First-principles data

| Formula | Symmetry | System | Theory | Remark | Volume [Å³/atom] | experiment |
|---|---|---|---|---|---|---|
| magnesium orthogermanate (Mg₂GeO₄) | I4̄2d, tetragonal | under biaxial strain of -3% in the (001) plane | r2SCAN meta-GGA | - | 11.8 | unstrained Mg2GeO4 (Fd-3m): volume 10.01 Å³/atom (diffraction) |
| Cu₂InGaSe₄ | I4̄, tetragonal | - | HSE06 hybrid DFT | - | 25.8 | - |
| eta2-AlCu | - | under biaxial strain of +1.5% in the (001) plane | BLYP | - | 15.0 | unstrained AlCu (C2/m): volume 14.03 Å³/atom (diffraction) |
| Ge₆SnSe₈ | R3̄, rhombohedral | - | r²SCAN+rVV10 | - | 25.9 | - |
| In8As7Sb | P-4m2 | - | GAM | - | 31.9 | - |
| Sc₂Ni₂Zn | Immm, orthorhombic | - | DFT (PBEsol) | - | 15.3 | - |
| PbHfS₃ | Pm3̄m, cubic | - | r2SCAN meta-GGA | - | 24.1 | PbHfS3 (Pnma): volume 23.40 Å³/atom (diffraction) |
| Zn9Se8 | Fm-3m | - | SevenNet-l3i5 (machine-learned potential) | - | 23.9 | - |
| HfTi₄N₅ | I4/mmm, tetragonal | uniaxial [110] strain of +2.25% | GFN1-xTB (tight binding) | - | 9.5 | - |
| Sr₂Ti₂Sb₂OF₂ | I4/mmm, tetragonal | under biaxial strain of +2% in the (001) plane | optB88-vdW | - | 20.3 | - |
| Ga₃Al₂AsNP₃ | C222₁, orthorhombic | under biaxial strain of +1.5% in the (001) plane | PET-MAD-S 1.6 (machine-learned potential) | - | 18.7 | - |
| Sc5Co | C2/m | -1% biaxial strain in the (001) plane | PET-OMat-S (machine-learned potential) | - | 21.3 | - |
| Co₇Ni₅ | Pmm2, orthorhombic | - | HSE06 hybrid DFT | doubtful: the cell isn't fully relaxed | 11.8 | - |
| Y₄GaInN₆ | C2/m, monoclinic | - | DFT (PBEsol) | - | 13.3 | - |
| CsLaCdTe₃ | Cmcm, orthorhombic | - | HSE06 hybrid DFT | - | 41.2 | volume 39.28 Å³/atom (293 K, diffraction) |
| InAl₄P₄N | Imm2, orthorhombic | - | DFT (PBEsol) | - | 19.1 | - |
| Cr₂Pd₃Pt₃ | Fmmm, orthorhombic | AFM stacking of FM (001) layers | DFT (PBEsol) | - | 14.3 | - |
| YTaGa | P4/nmm, tetragonal | - | PET-MAD-S 1.6 (machine-learned potential) | - | 22.3 | - |
| W₅Se₈Te₂ | P3m1, trigonal | - | rev-vdW-DF2 | doubtful: the cell isn't fully relaxed | 21.6 | - |
| CoNi₂Si₂ | I4/mmm, tetragonal | - | r2SCAN meta-GGA | - | 12.4 | - |
| Mg2CdSn3O6 | Cm | - | rev-vdW-DF2 | - | 17.7 | - |
| YScAu₂Si₂ | P3m1, trigonal | - | PET-MAD-S 1.6 (machine-learned potential) | - | 19.1 | - |
| C₃H₆Cl₆Si₃ | P1̄, triclinic | external pressure of 0.5 GPa | r²SCAN+D3(BJ)-ATM | - | 16.1 | C3H6Cl6Si3 (P-1) at ambient pressure: volume 17.37 Å³/atom (293 K, diffraction) |
| Co₄NiCu₅ | P3m1, trigonal | - | DFT (PBEsol) | - | 10.9 | - |
| Pd₂NiSn₄ | R3̄m, rhombohedral | - | r2SCAN meta-GGA | - | 20.2 | - |
| CdBH₅ | C2/c, monoclinic | under biaxial strain of -1.5% in the (001) plane | HSE06 hybrid DFT | - | 10.2 | - |
| Sc₃SnO₂ | P6₃/mmc, hexagonal | - | DFT-LDA | - | 14.0 | - |
| KCu2AsO4 | I222 | - | MACE-MPA-0 (machine-learned potential) | - | 15.5 | - |
| Si₂H₆O₂S | Cmcm, orthorhombic | - | r²SCAN+D3(BJ) | doubtful: two programs disagree under rVV10 | 13.4 | - |
| MnCo₂In | Fm3̄m, cubic | - | r2SCAN meta-GGA | - | 13.5 | - |
| NaTiSe₄ | P2₁/c, monoclinic | under biaxial strain of +2% in the (010) plane | DFT (PBEsol) | - | 24.1 | unstrained NaTiSe4 (P21/c): volume 23.86 Å³/atom (diffraction) |
| MgSn₅Se₆ | C2/m, monoclinic | - | MACE-MPA-0 (machine-learned potential) | - | 26.8 | - |